Formula & Space group & System & Functional & Remark & Result & experimental value \\
\hline
Hf2TiSe6 & C2/m & +1% uniaxial strain along [010] & rev-vdW-DF2 & - & DOS near E$_F$ (about ±0.2 eV) 0.152 states/eV per atom; strain energy 0.645 meV atom⁻¹; uniaxial stress (tension positive) 0.994 GPa & - \\
LiMgLa2Ir2Si4 & C222 & - & PBEsol & - & DOS near E$_F$ (about ±0.2 eV) 0.584 states/eV per atom & - \\
TaW$_2$Ru & No. 225 & in the unit cell of TaW$_2$Ag & OFR2 & - & DOS near E$_F$ (about ±0.2 eV) 0.868 states/eV per atom & - \\
ZrNiGe$_4$ & No. 123 & - & PBEsol & - & DOS near E$_F$ (about ±0.2 eV) 0.438 states/eV per atom & - \\
Zr$_3$Ti$_3$Sn$_2$Si & No. 189 & - & HSE06 & - & DOS near E$_F$ (about ±0.2 eV) 0.319 states/eV per atom & - \\
Ti$_3$Co$_7$ & No. 12 & - & PBEsol & - & DOS near E$_F$ (about ±0.2 eV) 1.101 states/eV per atom & - \\
HfRhIn$_5$ & No. 123 & - & MS1 & - & DOS near E$_F$ (about ±0.2 eV) 0.392 states/eV per atom & - \\
trinickel tetraselenide & No. 166 & - & vdW-DF2 & - & DOS near E$_F$ (about ±0.2 eV) 0.559 states/eV per atom & - \\
CdPbP$_2$ & No. 115 & - & HSE06 & - & DOS near E$_F$ (about ±0.2 eV) 0.025 states/eV per atom & - \\
Pd$_5$Cu$_3$ & No. 123 & - & PBEsol+SOC & - & DOS near E$_F$ (about ±0.2 eV) 1.104 states/eV per atom & - \\
La$_4$Pb$_2$O & No. 139 & - & MGGAC & - & DOS near E$_F$ (about ±0.2 eV) 1.164 states/eV per atom & - \\
Co7Sn & Fm-3m & - & LDA & - & DOS near E$_F$ (about ±0.2 eV) 1.464 states/eV per atom; electron spin polarization in an energy window around E$_F$ -72.68 %; maximum local spin moment 1.797 Bohr magnetons & - \\
Ta$_6$NiAs$_2$ & No. 189 & - & HSE06 & - & DOS near E$_F$ (about ±0.2 eV) 0.588 states/eV per atom & - \\
LiIr$_2$AgO$_6$ & No. 146 & - & r2SCAN & - & DOS near E$_F$ (about ±0.2 eV) 0.618 states/eV per atom & - \\
Ta4C3P & R-3m & - & HSE06 & - & DOS near E$_F$ (about ±0.2 eV) 0.309 states/eV per atom & - \\
MnPt$_7$ & No. 65 & (001) plane strained biaxially by +1.5% & r²SCAN+SOC & - & DOS near E$_F$ (about ±0.2 eV) 0.994 states/eV per atom; maximum local spin moment 4.019 Bohr magnetons; highest atom-resolved orbital moment m$_L$ in absolute value 0.031 Bohr magnetons & - \\
CoPd & No. 51 & +3% (001) biaxial strain, out-of-plane dimension fixed & rMS-RPBEl & - & DOS near E$_F$ (about ±0.2 eV) 0.758 states/eV per atom; average Fermi velocity 3.562 10⁵ m/s; electron spin polarization in an energy window around E$_F$ -62.40 %; maximum local spin moment 2.114 Bohr magnetons & unstrained Co0.5Pd0.5 (alloy, Fm-3m): ordered moment 1.97 μB (for Co, magnetic diffuse neutron scattering) \\
Ba$_2$AgAuIn & No. 44 & - & PBEsol & - & DOS near E$_F$ (about ±0.2 eV) 0.662 states/eV per atom & - \\
Nb3In & Pm-3n & +2% biaxial strain in the (001) plane & PBEsol & - & DOS near E$_F$ (about ±0.2 eV) 1.524 states/eV per atom; strain energy 9.986 meV atom⁻¹; half-trace of the in-plane stress tensor (compression negative) 4.751 GPa & - \\
Ru$_9$Co & No. 187 & - & TPSS & - & DOS near E$_F$ (about ±0.2 eV) 0.879 states/eV per atom; electron spin polarization in an energy window around E$_F$ -5.25 %; maximum local spin moment 1.350 Bohr magnetons & - \\
Ta2WRu4Co & C2/m & - & r2SCAN & - & DOS near E$_F$ (about ±0.2 eV) 1.023 states/eV per atom & - \\
Sr$_2$FeZnO$_6$ & No. 225 & - & r2SCAN & - & DOS near E$_F$ (about ±0.2 eV) 0.417 states/eV per atom; electron spin polarization in an energy window around E$_F$ -92.75 % & - \\
AuPd$_4$ & No. 71 & - & HSE06 & doubtful: it relaxed to a cell whose proportions differ from the given one's by over 8% & DOS near E$_F$ (about ±0.2 eV) 0.959 states/eV per atom; relative total energy (I4/mmm phase taken as zero) -8.28 meV atom⁻¹ & - \\
Ta$_2$W$_3$Mo$_2$ & No. 166 & (0001) plane strained biaxially by -1% & HSE06 & - & DOS near E$_F$ (about ±0.2 eV) 0.277 states/eV per atom; strain energy 4.144 meV atom⁻¹; half-trace of the in-plane stress tensor (compression negative) -4.226 GPa & - \\